Computed values

compound; symmetry; case; method; remark; result; observed
BaSrCuSb2 (barium strontium copper antimonide); Cmc2_1; -; HISS; -; theoretical VBM–CBM gap 0.00 eV; -
ordered In0.5Al0.5P0.5Sb0.5; R3m; -; MACE-MPA-0 (machine-learned potential); -; softest optical mode frequency at q = 0 (negative if unstable) 31.85 cm^-1; -
Mn-Ga compound MnGa4; Im-3m; +2% (111) biaxial strain, out-of-plane dimension fixed; GGA-PBEsol; -; "electronic density of states near the Fermi level (within about 0.4 eV) 0.408 states/eV per atom; maximum zone-centre phonon frequency ω_max of the modelled cell 339.4 cm^-1; largest local magnetic moment (spin contribution) 1.165 Bohr magnetons; total energy per atom referenced to zero strain 9.852 meV atom⁻¹; average in-plane stress (tensile positive) 4.475 GPa"; unstrained MnGa4 (cubic PtHg4 type, Im-3m): ordered moment = 0.8 μB (for Mn, 1.5 K, neutron powder diffraction)
Na3Ca3AsSb2; P-62m; -; r2SCAN+SOC; -; ΔEf -0.98 eV atom⁻¹; -
LiCu2VS3Se; Cm; -; r2SCAN+SOC; doubtful; effective mass of electrons 2.92 m₀; -
Sc2Al2GeO8; C2/m; -; GGA-PBEsol; -; effective mass of electrons 0.56 m₀; -
ordered GaTe0.75Se0.25; Pm; +1.5% shear deformation between [100] and [010]; PET-OMat-S+D3(BJ) (machine-learned potential); -; softest optical mode frequency at q = 0 (negative if unstable) 42.92 cm^-1; -
2H-AuAlO2; -; -; MS0; -; ΔEf -2.04 eV atom⁻¹; -
InGa3P2As2; P3m1; at 4 GPa; vdW-DF2; without LO-TO splitting; highest-frequency Γ mode without LO–TO splitting 350 cm^-1; -
Rb2PoCl6; Fm-3m; -; MS-B86bl; -; volume 37.1 Å^3/atom; -
Y-Cu-Au compound YCuAu2; I4/mmm; -; GGA-PBEsol; without LO-TO splitting; highest-frequency Γ mode without LO–TO splitting 180 cm^-1; -
silica (SiO2); C2/m; -; HSE; -; volume 8.1 Å^3/atom; SiO2 (P3121): volume = 12.58 Å³/atom (diffraction)
fluorite cadmium fluoride; Fm-3m; -; PET-MAD-S 1.6 (machine-learned potential); -; "κl,avg (300 K) 4.633 W/(m·K); average lattice thermal conductivity of the isotopically pure crystal at 300 K 4.649 W/(m·K)"; thermal conductivity = 4.4 W/(m K) (300 K, steady-state longitudinal heat flow)
Ti-Co-Al compound Ti2Co3Al; R-3m; -; PET-OMat-S (machine-learned potential); -; volume 12.9 Å^3/atom; -
GaAlAsSb; Pmc21; -; MS2; doubtful: it includes the strain energy of another functional's geometry; ΔEf -0.29 eV atom⁻¹; -
VPdSi (vanadium palladium silicide); P6_3/mmc; -; TM; -; magnetization M 0.14 μB/atom; -
titanium carbide (TiC); P6/mmm; at the lattice parameters of TiO; GGA-PBEsol; -; c-axis resistivity–mean free path product 5.156 10⁻¹⁶ Ω m²; -
La2NCl; R-3m; at the lattice parameters of La2CCl; LDA (VWN); -; "electronic density of states near the Fermi level (within about 0.2 eV) 0.338 states/eV per atom; mean Fermi speed 3.383 10⁵ m/s"; -
MgTl2Se4 (magnesium thallium selenide); R-3m; at the lattice parameters of MgIn2Se4; r2SCAN+D3(BJ); -; softest optical mode frequency at q = 0 (negative if unstable) 19.97 cm^-1; -
antiperovskite Gd3AlC; -; (001) biaxial strain, ε = -3.6%; optB88-vdW+U+SOC; -; magnetization M 4.23 μB/atom; -
NiWF6; R-3; -; GGA-PBEsol; -; "second-order elastic constant C44 33.00 GPa; largest local magnetic moment (spin contribution) 1.366 Bohr magnetons; ν (Hill average) 0.214; polycrystalline longitudinal elastic wave velocity vl 3.147 km/s; polycrystalline transverse sound velocity 1.898 km/s; Debye temperature derived from elastic moduli 266.0 K"; -
Ag-Pt-Au compound Ag10PtAu; Fmmm; (100) biaxial strain, ε = -1.5%; SOGGA; -; "electronic density of states near the Fermi level (within about 0.4 eV) 0.270 states/eV per atom; total energy per atom referenced to zero strain 4.805 meV atom⁻¹; average in-plane stress (tensile positive) -3.173 GPa"; -
marcasite-type ruthenium dinitride; -; at p = 6 GPa; PET-OMAD-S (machine-learned potential); without LO-TO splitting; highest-frequency Γ mode without LO–TO splitting 1008 cm^-1; -
Ba2SrCu3O6 (barium strontium copper oxide); C2/m; -; PET-OMAD-S (machine-learned potential); -; volume 14.2 Å^3/atom; -